Simulation summary

[PET-MAD-S 1.6 (machine-learned potential)] Al2AsP in P3m1: cell volume per atom = 22 Å³/atom
[DFT (PBEsol)] ZrPtSi in Pnma, under biaxial strain of -3% in the (001) plane (remark: without LO-TO splitting): top zone-centre optical mode = 403 1/cm
[DFT (PBE)] ordered Ta0.5Nb0.5Co2 in F-43m, uniaxial strain ∥ [001]: -1.6%: theoretical density = 11.22 g/cm^3, mean nearest-neighbour (NN) spacing = 2.490 Å, minimum first-shell coordination distance d_min of Ta = 2.752 Å, largest Ta–ligand distance in the first coordination shell = 2.904 Å, mean lateral strain ε_lat = 0.523 %
[rev-vdW-DF2] ordered Si3.5Ge0.5C3 in R3m, at 1.5 GPa: lattice parameter along the a axis = 3.059 Å, cell parameter along the c axis = 61.47 Å, theoretical density = 3.412 g/cm^3, mean nearest-neighbour (NN) spacing = 1.924 Å, minimum first-shell coordination distance d_min of Ge = 2.501 Å, largest Ge–ligand distance in the first coordination shell = 2.501 Å
[DFT (PBE)] ordered Al0.25In0.75P0.25As0.75 in Pm: cell volume per atom = 27 Å³/atom
[MACE-MPA-0 (machine-learned potential)] ordered Ga0.5Al0.5As0.25Sb0.75 in R3m: frequency of the lowest Γ-point optical mode (negative values denote imaginary frequencies) = 40.73 1/cm
[PET-OMat-S (machine-learned potential)] Ag3Ga5 in Amm2: ΔEf = 0.0 eV per atom
[DFT (PBE)] AuHgSn8 in C222, uniaxial strain ∥ [100]: +0.8%: largest Hg–ligand distance in the first coordination shell = 3.106 Å
[DFT (LDA)] CoAg in Pm-3m (remark: doubtful: it includes the strain energy of another functional's geometry): energy difference ΔE with respect to the Cmmm phase = 30.51 meV/atom
[DFT (PBE)] smithsonite (zinc carbonate) in R-3c, under biaxial strain of -1.5% in the (10-10) plane: computed direct gap Eg,dir = 4.578 eV
[DFT (PBEsol)] Y2TlP3 in P-6m2: cell volume per atom = 23 Å³/atom
[DFT (PBE)] ordered LiIn0.75Ga0.25Se2 in R3m: cell volume per atom = 26 Å³/atom
[PBE+D3(BJ)] YPbPI2 in P-6m2, at 4 GPa: lattice parameter along the a axis = 4.350 Å, cell parameter along the c axis = 10.86 Å, theoretical density = 5.421 g/cm^3, mean nearest-neighbour (NN) spacing = 2.949 Å, minimum first-shell coordination distance d_min of Y = 2.511 Å, largest Y–ligand distance in the first coordination shell = 2.511 Å
[PET-OMAD-S (machine-learned potential)] Mg2PbPBr3 in P4/mmm: ΔEf = -0.9 eV per atom
[DFT (PBEsol)] ZrNi2 in Fd-3m, at 3 GPa: cell volume per atom = 13 Å³/atom; vs experiment: ZrNi2 (Fd-3m) at ambient pressure: volume 13.84 Å³/atom (diffraction)
[DFT (PBEsol)] Ta2O5 (tantalum pentoxide) in Cmmm, +1.5% axial strain along [010] at fixed cross-section: orientationally averaged effective hole mass (harmonic average) = 2.222 m_e, total energy per atom referenced to zero strain = 3.347 meV/atom, applied uniaxial stress (σ > 0 for tension) = 5.559 GPa
[DFT (PBEsol)] Au2ZnSnSe4 in C2: lattice parameter along the a axis = 8.374 Å, b lattice parameter = 11.61 Å, cell parameter along the c axis = 5.922 Å, theoretical density = 7.291 g/cm^3, mean nearest-neighbour (NN) spacing = 2.502 Å
[DFT (PBE)] KBiZr2O6 in Pmm2, uniaxial strain ∥ [010]: +1.2%: lattice parameter along the a axis = 4.133 Å, b lattice parameter = 8.516 Å, cell parameter along the c axis = 4.231 Å, theoretical density = 5.871 g/cm^3, mean nearest-neighbour (NN) spacing = 2.162 Å, minimum first-shell coordination distance d_min of Zr = 1.987 Å
[revPBE+D3(BJ)] TlBi in Pm-3m: D(E) averaged from about 0.2 eV below to about 0.2 eV above EF = 0.552 states/eV per atom, mean carrier speed at the Fermi energy = 11.52 10⁵ m/s
[DFT (PBE)] ordered Ta1.5Nb0.5O5 in Pmm2, biaxially strained by +1.5% in the (001) plane, cell otherwise fixed: mean nearest-neighbour (NN) spacing = 1.957 Å, minimum first-shell coordination distance d_min of Ta = 1.948 Å, largest Ta–ligand distance in the first coordination shell = 2.509 Å
[vdW-DF-cx] SbFeO3 in P4mm (remark: doubtful: it includes the strain energy of another functional's geometry): ΔEf = -1.3 eV per atom
[CHGNet 0.3.0 (machine-learned potential)] HfVO4 in P4/mmm, at 6 GPa: cell volume per atom = 10 Å³/atom
[DFT (LDA)] HfSe2 (hafnium diselenide) in Fm-3m: ΔEf = -1.0 eV per atom
[BLYP] BaFe2Al9 in P6/mmm (remark: doubtful): D(E) averaged from about 0.4 eV below to about 0.4 eV above EF = 0.524 states/eV per atom
[DFT (r2SCAN)] BaInBO3F2 in P-62c: frequency of the lowest Γ-point optical mode (negative values denote imaginary frequencies) = 71.99 1/cm
[DFT (PBEsol)] ordered W0.5Mo0.5 in P2/m, under biaxial strain of +3% in the (001) plane: cell volume per atom = 16 Å³/atom
[RPBE] GeBi2SeTe3, nanosheet (remark: doubtful): CBM depth below vacuum = 4.1 eV
[CHGNet 0.3.0 (machine-learned potential)] ordered Si0.5Ge0.5 in P-6m2: cell volume per atom = 22 Å³/atom
[MACE-MPA-0+D3(BJ) (machine-learned potential)] ordered In2.5Al0.5N2P in Cm: cell volume per atom = 17 Å³/atom
[DFT (PBE)] In5AlN6 in R3, under biaxial strain of -2.4% in the (0001) plane: lattice parameter along the a axis = 5.920 Å, cell parameter along the c axis = 17.25 Å, theoretical density = 6.519 g/cm^3, mean nearest-neighbour (NN) spacing = 2.041 Å, minimum first-shell coordination distance d_min of N = 1.912 Å, largest N–ligand distance in the first coordination shell = 2.162 Å
[PBE0] ScInO3 in P63/mmc: computed band gap = 4.3 eV
[DFT (r2SCAN)] NaSH (sodium hydrosulfide) in Pbcm: computed band gap = 3.8 eV